Calculated properties

Compound	Space group	System	Functional	Result	measured
AlB2-type zirconium boride	-	-	DFT (r2SCAN)	unit cell dimension a 3.168 angstrom; lattice constant c 3.551 angstrom; crystal density 6.071 g/cc; nearest-neighbor distance averaged over all atoms 2.069 angstrom; minimum atomic pair distance r_min 1.829 angstrom	a = 3.167, c = 3.529 Å, density 6.09 g/cm³ (hexagonal, from X-rays)
wurtzite ZnSe	P63mc	under +2% of biaxial strain in the (0001) plane	DFT (PBEsol)	unit cell dimension a 4.059 angstrom; lattice constant c 6.466 angstrom	unstrained ZnSe (wurtzite, P63mc): a = 4.003, c = 6.54 Å
CCa2Si3	No. 155	-	DFT (PBE)	unit cell dimension a 8.369 angstrom; lattice constant c 10.68 angstrom	-
AsIn3P2	No. 25	S(P) center (site 3 of 3), on 1 of 8 sublattice sites	DFT (r2SCAN)	unit cell dimension a 4.232 angstrom; b 12.80 angstrom; lattice constant c 5.979 angstrom; avg. dopant–NN distance (4 neighbors) 2.650 angstrom; per-atom volume change ΔV/V_0 1.431 %	-
AgF4Li	No. 14	-	DFT (PBEsol)	unit cell dimension a 5.383 angstrom; b 7.402 angstrom; lattice constant c 9.003 angstrom; crystal density 3.940 g/cc; nearest-neighbor distance averaged over all atoms 1.913 angstrom; β (conventional cell) 116.3 °	-
PdSSe	No. 19	-	DFT (PBEsol)	unit cell dimension a 5.619 angstrom; b 5.719 angstrom; lattice constant c 7.411 angstrom	-
AsBr2KSn2	No. 187	-	DFT (PBEsol)	unit cell dimension a 4.174 angstrom; lattice constant c 11.97 angstrom; crystal density 4.702 g/cc; nearest-neighbor distance averaged over all atoms 3.069 angstrom; minimum atomic pair distance r_min 2.936 angstrom	-
MgZnO2	P3m1	Ag substituting for Mg (site 2 of 2), 1 in 8	DFT (PBEsol)	unit cell dimension a 3.263 angstrom; lattice constant c 10.48 angstrom; avg. dopant–NN distance (4 neighbors) 2.181 angstrom; per-atom volume change ΔV/V_0 1.773 %	-
AlCdInO4	No. 160	Sn(Al) center, on 1 of 4 sublattice sites	DFT (PBE)	unit cell dimension a 3.399 angstrom; lattice constant c 27.57 angstrom; avg. dopant–NN distance (5 neighbors) 2.057 angstrom; per-atom volume change ΔV/V_0 4.086 %	-
CdS2SeZn2	No. 44	-	DFT (PBEsol)	unit cell dimension a 3.928 angstrom; b 3.958 angstrom; lattice constant c 16.97 angstrom; crystal density 4.861 g/cc; nearest-neighbor distance averaged over all atoms 2.385 angstrom; minimum atomic pair distance r_min 2.339 angstrom	-
Ga4PAs3	Amm2	Si substituting for P, 1 in 4	DFT (PBE)	unit cell dimension a 4.026 angstrom; b 8.066 angstrom; lattice constant c 11.37 angstrom; avg. dopant–NN distance (4 neighbors) 2.412 angstrom; per-atom volume change ΔV/V_0 0.506 %	-
N2WZr	No. 143	-	DFT (PBEsol)	unit cell dimension a 5.213 angstrom; lattice constant c 5.836 angstrom	-
NaCl-type sodium hydride	-	Li(Na) center, on 1 of 16 sublattice sites	DFT (PBEsol)	unit cell dimension a 4.750 angstrom; avg. dopant–NN distance (6 neighbors) 2.253 angstrom; per-atom volume change ΔV/V_0 -2.526 %	-
Ba2Ag2PBi	P-6m2	Cs substituting for Ba, 5.56% Cs	DFT (PBEsol)	unit cell dimension a 4.695 angstrom; lattice constant c 9.091 angstrom; avg. dopant–NN distance (12 neighbors) 3.622 angstrom; per-atom volume change ΔV/V_0 0.967 %	-
GeLi2O6Te	No. 146	-	DFT (PBE)	unit cell dimension a 5.061 angstrom; lattice constant c 13.24 angstrom	a = 4.996, c = 14.335 Å (single crystal, 273 K, single-crystal X-ray diffraction)
ordered Hf0.25Ti0.75Si0.5Ge0.5	No. 6	Ta(Ti) center (site 3 of 3), doped with 8.33% tantalum	DFT (PBE)	unit cell dimension a 5.170 angstrom; b 3.693 angstrom; lattice constant c 7.273 angstrom; avg. dopant–NN distance (7 neighbors) 2.745 angstrom; per-atom volume change ΔV/V_0 0.045 %	-
Al2InN3	No. 8	-	DFT-LDA	unit cell dimension a 11.90 angstrom; b 3.210 angstrom; lattice constant c 7.612 angstrom	-
Ga6InN8Y	No. 111	Co(Ga) center (site 1 of 3), on 1 of 12 sublattice sites	DFT (PBE)	unit cell dimension a 4.691 angstrom; lattice constant c 9.446 angstrom; avg. dopant–NN distance (4 neighbors) 1.986 angstrom; per-atom volume change ΔV/V_0 -0.209 %	-
RuBr3 (ruthenium tribromide)	No. 193	S(Br) center, on 1 of 18 sublattice sites	PBE+D3(BJ)	unit cell dimension a 6.381 angstrom; lattice constant c 5.832 angstrom; avg. dopant–NN distance (2 neighbors) 2.205 angstrom; per-atom volume change ΔV/V_0 -0.928 %	-
Na2SiO3 (disodium metasilicate)	No. 36	Zn(Na) center, doped with 25% zinc	DFT (PBEsol)	unit cell dimension a 10.32 angstrom; b 6.175 angstrom; lattice constant c 4.913 angstrom; avg. dopant–NN distance (5 neighbors) 2.404 angstrom; per-atom volume change ΔV/V_0 0.647 %	-
cubic barium zirconium oxide	-	-	DFT (PBE)	unit cell dimension a 4.236 angstrom	a = 4.195 Å (cubic perovskite, powder, XRD Rietveld refinement)
SnTe2Zn	No. 6	Ag(Sn) center, doped with 12.5% silver	DFT (PBE)	unit cell dimension a 4.566 angstrom; b 4.374 angstrom; lattice constant c 6.611 angstrom; avg. dopant–NN distance (8 neighbors) 3.323 angstrom; per-atom volume change ΔV/V_0 -3.351 %	-
ordered Mg0.25Zn0.75O	No. 156	Sn(Zn) center (site 1 of 6), doped with 4.17% tin	DFT (PBEsol)	unit cell dimension a 3.260 angstrom; lattice constant c 20.92 angstrom; avg. dopant–NN distance (4 neighbors) 2.175 angstrom; per-atom volume change ΔV/V_0 1.454 %	-
wurtzite carborundum	-	-	DFT (PBEsol)	unit cell dimension a 3.078 angstrom; lattice constant c 5.051 angstrom	a = 3.081, c = 5.039 Å (α, wurtzite)
ordered Sc0.75Al0.25N	No. 221	-	DFT (PBEsol)	unit cell dimension a 4.387 angstrom; crystal density 4.284 g/cc; nearest-neighbor distance averaged over all atoms 2.194 angstrom; mean bond length at the Al site for 6-fold coordination 2.194 angstrom	-
N3Sc2Y	No. 12	Zr(Y) center, on 1 of 5 sublattice sites	DFT (PBEsol)	unit cell dimension a 5.621 angstrom; b 9.702 angstrom; lattice constant c 3.235 angstrom; avg. dopant–NN distance (6 neighbors) 2.247 angstrom; per-atom volume change ΔV/V_0 -1.691 %	-
NbSi4Ti	No. 11	-	DFT (r2SCAN)	unit cell dimension a 7.084 angstrom; b 3.577 angstrom; lattice constant c 7.117 angstrom; crystal density 4.812 g/cc; nearest-neighbor distance averaged over all atoms 2.499 angstrom; β (conventional cell) 104.4 °	-
C2GaNb	No. 186	-	DFT (PBE)	unit cell dimension a 3.434 angstrom; lattice constant c 10.87 angstrom; crystal density 5.583 g/cc; nearest-neighbor distance averaged over all atoms 2.028 angstrom; minimum atomic pair distance r_min 1.973 angstrom	-
ordered Cd0.4Zn0.6S0.8Se0.2	No. 8	-	DFT (PBE)	unit cell dimension a 6.927 angstrom; b 3.999 angstrom; lattice constant c 16.79 angstrom	-
Mo2S3Te	P1	Se substituting for Te (site 1 of 2), 1 in 4	PBE+D3(BJ)	unit cell dimension a 3.217 angstrom; b 5.546 angstrom; lattice constant c 12.97 angstrom; avg. dopant–NN distance (3 neighbors) 2.532 angstrom; per-atom volume change ΔV/V_0 -1.357 %	-
ordered AgCl0.6Br0.4	No. 71	-	DFT (PBEsol)	unit cell dimension a 3.922 angstrom; b 5.552 angstrom; lattice constant c 19.51 angstrom; crystal density 6.298 g/cc; nearest-neighbor distance averaged over all atoms 2.731 angstrom; minimum atomic pair distance r_min 2.708 angstrom	-
La3SbSi3	No. 187	Sn(Sb) center, on 1 of 4 sublattice sites	DFT-LDA	unit cell dimension a 4.614 angstrom; lattice constant c 9.935 angstrom; avg. dopant–NN distance (3 neighbors) 2.613 angstrom; per-atom volume change ΔV/V_0 -0.009 %	-